Simulation summary

Compound & Space group & System & experiment & Method & Remark & Result \\
\hline
Cd$_3$Hg$_2$S$_5$ & R3m & - & - & HSE06 hybrid DFT & - & calculated E$_{gap}$ 1.1 eV \\
NaSrZnBi & F-43m & - & - & HSEsol & - & atomic volume 29 Å3/atom \\
PdAl$_2$ & Fm$\bar{3}$m & +1.2% biaxial strain in the (001) plane & - & r2SCAN meta-GGA & - & minimum optical phonon frequency ω$_{min}$ at the Γ point (imaginary modes negative) 234.9 cm⁻¹ \\
HfCuSi$_2$ & P4/nmm & -2.4% biaxial strain in the (001) plane & - & WC & - & density of states within about 0.2 eV of the Fermi energy 0.345 states/eV per atom \\
CaMnRhP$_2$ & I$\bar{4}$m2 & - & - & MACE-MPA-0 (machine-learned potential) & - & ΔE$_f$ -0.9 eV per atom \\
Al5P2Sb3 & I-4m2 & - & - & HSE06 hybrid DFT & - & calculated minimum direct band gap 1.348 eV \\
Ag$_2$InGaF$_6$ & C2/m & - & - & r2SCAN meta-GGA & without LO-TO splitting & highest-frequency Γ mode without LO–TO splitting 534 cm⁻¹ \\
GaAl4AsSb4 & R3m & -1.5% biaxial strain in the (0001) plane & - & DFT (PBEsol) & - & atomic volume 27 Å3/atom \\
IrPt$_5$ & P2/m & - & - & r2SCAN meta-GGA & - & density of states within about 0.4 eV of the Fermi energy 1.381 states/eV per atom; max. Γ phonon freq. (computed cell) 196.4 cm⁻¹ \\
MnGa$_2$Se$_4$ & I$\bar{4}$ & -2.4% biaxial strain in the (001) plane & - & r2SCAN meta-GGA & - & minimum optical phonon frequency ω$_{min}$ at the Γ point (imaginary modes negative) 74.35 cm⁻¹ \\
RbCN & Pmmn & - & - & HSE06 hybrid DFT & - & atomic volume 27 Å3/atom \\
In$_4$BAs$_4$Sb & R3m & at 3 GPa & - & HSE06 hybrid DFT & - & atomic volume 26 Å3/atom \\
Mg$_4$AuAg$_2$ & R$\bar{3}$m & - & - & SevenNet-0 (machine-learned potential) & - & modulus of rigidity (Hill average) 16.43 GPa; Young's modulus E in the Hill approximation 44.77 GPa; elastic stiffness c11 84.99 GPa; elastic stiffness c12 49.95 GPa; elastic stiffness c13 34.33 GPa; elastic stiffness c33 82.65 GPa \\
Al$_2$B & P$\bar{3}$m1 & - & - & SCAN+rVV10 & - & density of states within about 0.2 eV of the Fermi energy 0.254 states/eV per atom \\
AgYAl$_4$ & Immm & - & - & DFT (PBEsol) & - & calculated E$_{gap}$ 0.0 eV \\
2H-MoTe$_2$ & P6$_3$/mmc & - & smallest direct gap 1.06 eV (spectroscopic ellipsometry) & HSE06 hybrid DFT & - & calculated minimum direct band gap 1.415 eV \\
TaMoPt$_6$ & P$\bar{6}$m2 & - & - & SCAN & - & density of states within about 0.2 eV of the Fermi energy 0.518 states/eV per atom \\
CsKS$_2$ & Imm2 & - & - & r2SCAN meta-GGA & - & ΔE$_f$ -1.1 eV per atom \\
Sn$_2$Pb$_5$Si & P3m1 & - & - & r2SCAN meta-GGA & - & density of states within about 0.2 eV of the Fermi energy 0.238 states/eV per atom \\
alpha-Ti & - & - & shear modulus 44 GPa (α (hcp), 293 K), Young's modulus 110 GPa (annealed), C11 160 GPa (experimental value quoted from Landolt-Börnstein), C12 92 GPa (hcp), C13 66 GPa (experimental value quoted from Landolt-Börnstein) & DFT (PBEsol) & - & density of states within about 0.4 eV of the Fermi energy 1.294 states/eV per atom; modulus of rigidity (Hill average) 45.26 GPa; Young's modulus E in the Hill approximation 120.5 GPa; elastic stiffness c11 179.9 GPa; elastic stiffness c12 93.00 GPa; elastic stiffness c13 82.30 GPa \\
Ag$_3$TiF$_7$ & R3m & - & - & GW (G₀W₀@r²SCAN) & - & calculated E$_{gap}$ 3.6 eV \\
Sc4PdNi2Cu & R-3m & +1% biaxial strain in the (10-10) plane & - & MACE-MPA-0 (machine-learned potential) & - & minimum optical phonon frequency ω$_{min}$ at the Γ point (imaginary modes negative) 68.56 cm⁻¹ \\
ZrTi$_2$CuN & P4/mmm & - & - & PET-MAD-S 1.6 (machine-learned potential) & - & max. Γ phonon freq. (computed cell) 726.2 cm⁻¹ \\
In$_3$GaN$_4$ & Cm & - & - & HSE06 hybrid DFT & - & calculated E$_{gap}$ 1.0 eV \\